Calculated properties

LDA gives Hg₂Zn₂S₃Se (P3m1) a C44 of 19.85 GPa, a ν_VRH of 0.354, a polycrystalline longitudinal elastic wave velocity v_l of 3.863 km s⁻¹, a polycrystalline transverse sound velocity of 1.835 km s⁻¹ and an elastic Debye temperature θ_D of 218.3 K.
LDA predicts that Ga₇P₆As (R3m) has a lowest Γ-point phonon frequency excluding acoustic modes (imaginary reported as negative) of 44.46 cm^-1.
PBEsol predicts that the copper indium oxide CuInO₂ (P6₃/mmc) (keeping the CuGaO₂ lattice) has a computed band-gap energy of 0.9 eV.
r2SCAN predicts that Zr₄S₅SeTe₂ (P3m1) (2 GPa) has a density of states within about 0.4 eV of the Fermi energy of 0.387 states/eV per atom.
PBE predicts that the cadmium cobalt fluoride CdCoF₄ (Cmmm) (+1.5% shear deformation between [001] and [100]) has a highest spin magnetic moment among all atomic sites of 2.853 Bohr magnetons.
PBE+D3(BJ) gives NbSbBr (P3m1) (under biaxial strain of -0.5% in the (0001) plane) a density of states within about 0.2 eV of the Fermi energy of 0.627 states/eV per atom, an average band velocity magnitude at E_F of 3.751 10⁵ m/s, a total energy per atom referenced to zero strain of 0.620 meV atom⁻¹ and a mean biaxial stress (tension positive) of -0.899 GPa.
LDA gives CdZnSSe (P3m1) (at 4 GPa) a lowest Γ-point phonon frequency excluding acoustic modes (imaginary reported as negative) of 22.91 cm^-1.
PBE gives Ni3Ga (Pm-3m) a bulk elastic modulus of 179 GPa.
PBEsol predicts that CsCl-type ZrRu has a density of states within about 0.2 eV of the Fermi energy of 0.307 states/eV per atom, an average band velocity magnitude at E_F of 6.941 10⁵ m/s and a temperature of fusion (T_fus) of 2301 K. Measurements on ZrRu (Pm-3m) find a melting point of 2130 °C.
PBE predicts that the lanthanum lutetium aluminum oxide LaLuAl₂O₆ (Pmma) (Pmma-type order, 33% pairs of dissimilar atoms) has a theoretical density of 7.217 g/cc, an average nearest-neighbor distance of 1.985 angstrom, a unit-cell parameter a of 5.301 angstrom, a unit-cell edge length b of 7.578 angstrom and a c lattice constant of 5.313 angstrom.
LAK predicts that cubic HfO₂ (Fm3̄m) has a volume of 11 Å^3/atom. In the lab, HfO2 (Fm-3m) shows a volume of 11.15 Å³/atom (diffraction).
PBEsol predicts that Ta2O5 (Pmm2) has a unit-cell parameter a of 3.827 angstrom, a unit-cell edge length b of 7.307 angstrom, a c lattice constant of 6.183 angstrom, a theoretical density of 8.489 g/cc and an average nearest-neighbor distance of 1.930 angstrom. In the lab, Ta2O5 (phase not stated) shows a density of 8.24 g/cm³.